DFT results

In experiments on CuCl (F-43m), the formation enthalpy is -137.2 kJ/mol.
Task: estimate the PBE result for beta-cuprous chloride.
Answer: enthalpy of formation -0.42 eV atom⁻¹

Q: What does PBEsol give for Zn$_{2}$ScGa$_{3}$O$_{8}$ (space group R-3m, rhombohedral)?
A: The electron effective mass is 0.25 m0.

Task: estimate the PBEsol result for Ta$_{5}$NbN$_{6}$ (space group P-62m, hexagonal).
Answer: enthalpy of formation -1.34 eV atom⁻¹

Task: estimate the MS2 result for ordered CaBr$_{0.5}$Cl$_{1.5}$ (space group Pm, monoclinic) (remark: doubtful: it includes the strain energy of another functional's geometry).
Answer: CaBr$_{2}$–CaCl$_{2}$ mixing energy (Pnnm endmembers as reference) 2.788 meV per atom

Q: What does PBEsol give for a (10-10) thin film of SnCu (~7 Å thick, outermost Sn replaced by Ta)?
A: The vacuum work function is 4.77 eV.

Experiment gives InAs (F-43m) a surface energy of 0.43 J/m² (single crystal, (110) face, indentation).
Task: estimate the MACE-MPA-0 (machine-learned potential) result for a (001)-oriented surface of rock-salt indium(III) arsenide (space group Fm-3m, cubic) (slab thickness = 17.3 Å).
Answer: surface energy γ 0.26 J/m2

Task: estimate the PBEsol result for the (001) surface of Cu2S (space group P43212) (10.4 Å film).
Answer: E$_{vac}$ − E$_{VBM}$ 4.62 eV

Q: What does PBE0@PBE give for a (100)-oriented surface of lithium orthothiophosphate (Li$_{3}$PS$_{4}$) (space group I-42m, tetragonal) (slab thickness = 8.3 Å)?
A: The calculated min. direct gap is 3.978 eV.

Task: estimate the PBE result for a (10-10) thin film of MnNbAs$_{2}$ (~9 Å thick, outermost As replaced by Bi).
Answer: density of electronic states g(E) within roughly 0.2 eV on either side of the Fermi level 0.758 states/eV per atom, electron spin polarization in an energy window around E$_{F}$ -35.61 % and maximum local spin moment 3.386 Bohr magnetons

Experiment gives H2NiO2 (P-3m1) a band gap of 3.5 eV (powder, UV-Vis diffuse reflectance edge).
Task: estimate the LDA result for H2NiO2 (space group P-3m1).
Answer: calculated largest E$_{g}$ near the Fermi energy 0.881 eV and calculated energy separation between the highest filled and lowest empty states 0.881 eV

Task: estimate the PBEsol result for a (001)-oriented surface of indium bismuthide (InBi) (space group P4/nmm, tetragonal) (slab thickness = 14.7 Å).
Answer: surface energy γ 0.30 J/m2

Q: What does PBE give for a (11-20)-oriented surface of Al$_{3}$As$_{2}$Sb (space group P3m1, trigonal) (slab thickness = 6.2 Å)?
A: The E$_{vac}$ − E$_{VBM}$ is 4.96 eV.

Task: estimate the PBE result for Sn3Ge (space group Cc) (remark: doubtful: it includes the strain energy of another functional's geometry).
Answer: ΔH$_{mix}$ from the Ia-3 end members Sn and Ge 11.14 meV per atom

Task: estimate the WC result for SmCd (space group Pm-3m, cubic).
Answer: density of electronic states g(E) within roughly 0.2 eV on either side of the Fermi level 4.020 states/eV per atom, average Fermi velocity 0.910 10⁵ m/s, electron spin polarization in an energy window around E$_{F}$ 84.95 % and maximum local spin moment 5.705 Bohr magnetons

Task: estimate the PBEsol result for a (010)-oriented surface of ordered W$_{0.6}$Mo$_{0.4}$Si$_{2}$ (space group Fmmm, orthorhombic) (slab thickness = 7.8 Å).
Answer: vacuum work function 4.51 eV

Experimentally, In0.5Ga0.5N (alloy, wurtzite, P63mc) has a band gap of 1.75 eV (film, 295 K, optical absorption).
Q: What does LDA give for a Pb substitutional on Ga (Pb$_{\mathrm{Ga}}$) in ordered In$_{0.5}$Ga$_{0.5}$N (space group R3m, rhombohedral) (1 in every 7 substituted) (remark: doubtful)?
A: The calculated largest E$_{g}$ near the Fermi energy is 0.610 eV.

Q: What does PBEsol give for Bi$_{2}$Sb$_{2}$SeTe$_{5}$ (space group Cm, monoclinic)?
A: The lowest optical phonon frequency at Γ (imaginary shown as negative) is 34.31 1/cm.

In experiments on SiO2 (amorphous), the ionisation energy is 9.4 eV.
Task: estimate the LDA result for the (100) surface of stishovite (SiO2) (space group P42/mnm) (18.9 Å film).
Answer: E$_{vac}$ − E$_{VBM}$ 8.80 eV

Q: What does PBE give for a neutral Se vacancy (site 5 of 6) in Hf3ZrSe6Te2 (space group Pm) (24-atom cell) (remark: doubtful: the moment doesn't fit the electron count, so bands are partly filled on this k-mesh)?
A: The total magnetization of the cell is 1.109 Bohr magnetons and the maximum local spin moment is 0.366 Bohr magnetons.

Task: estimate the LDA result for a (11-20) thin film of yttrium diboride (YB$_{2}$) (~10 Å thick, outermost Y replaced by Al).
Answer: density of electronic states g(E) within roughly 0.2 eV on either side of the Fermi level 0.355 states/eV per atom

Task: estimate the LDA result for a (110)-oriented surface of Pt2Mo-type VNi$_{2}$ (space group Immm, orthorhombic) (slab thickness = 8.1 Å) (remark: doubtful: it includes the strain energy of another functional's geometry).
Answer: surface energy γ 3.03 J/m2

Q: What does r2SCAN give for the (100) surface of ε-Ag3Sn (space group Pmmn) (7.2 Å film)?
A: The average nearest-neighbor distance is 2.940 Å, the height difference between the highest and lowest nuclei in the film is 5.091 Å and the min. internuclear distance is 2.881 Å.

Q: What does PBEsol give for GaAlNAs (space group P3m1, trigonal)?
A: The volume is 16.0 Å³/atom.

Task: estimate the r2SCAN+rVV10 result for In$_{2}$GaAlO$_{6}$ (space group R3, rhombohedral).
Answer: enthalpy of formation -2.29 eV atom⁻¹

Q: What does SCAN give for C3Si3N8 (space group Pm)?
A: The calculated bandgap is 2.58 eV.

Task: estimate the PBEsol result for a neutral Sn monovacancy (V$_{\mathrm{Sn}}$) (site 2 of 2) in ordered Sn$_{0.75}$Ge$_{0.25}$O$_{2}$ (space group Cmmm, orthorhombic) (relative to the pure elements, supercell of 24 atoms) (remark: doubtful: it includes the strain energy of another functional's geometry).
Answer: defect formation energy 11.92 eV

Q: What does SevenNet-0 (machine-learned potential) give for LaBiScAlO$_{6}$ (space group I-4, tetragonal)?
A: The largest normal-mode wavenumber at the simulation cell's Brillouin-zone center is 707.1 1/cm.

Q: What does PBE give for LaRe$_{2}$SiC (space group Cmcm, orthorhombic)?
A: The density of electronic states g(E) within roughly 0.4 eV on either side of the Fermi level is 0.542 states/eV per atom.

Q: What does r2SCAN give for a Cu substitutional on Co (Cu$_{\mathrm{Co}}$) in TiCoNiSi$_{6}$ (space group P3m1, trigonal) (1 in every 4 substituted) (remark: doubtful: the average over energy may be far from the value at the Fermi level itself, and can even change the other way)?
A: The density of electronic states g(E) within roughly 0.4 eV on either side of the Fermi level is 0.252 states/eV per atom.

Task: estimate the LDA result for a Pb substitutional on Ti (Pb$_{\mathrm{Ti}}$) in titanium(II) sulfide (TiS) (space group P6$_{3}$/mmc, hexagonal) (1 in every 18 substituted).
Answer: density of electronic states g(E) within roughly 0.4 eV on either side of the Fermi level 0.613 states/eV per atom

Q: What does RPBE give for a (100)-oriented surface of B11 TiAg (space group P4/nmm, tetragonal) (slab thickness = 8.6 Å)?
A: The density of electronic states g(E) within roughly 0.2 eV on either side of the Fermi level is 0.830 states/eV per atom.

Task: estimate the PBEsol result for CoNiAl$_{2}$ (space group P2$_{1}$, monoclinic).
Answer: volume 11.9 Å³/atom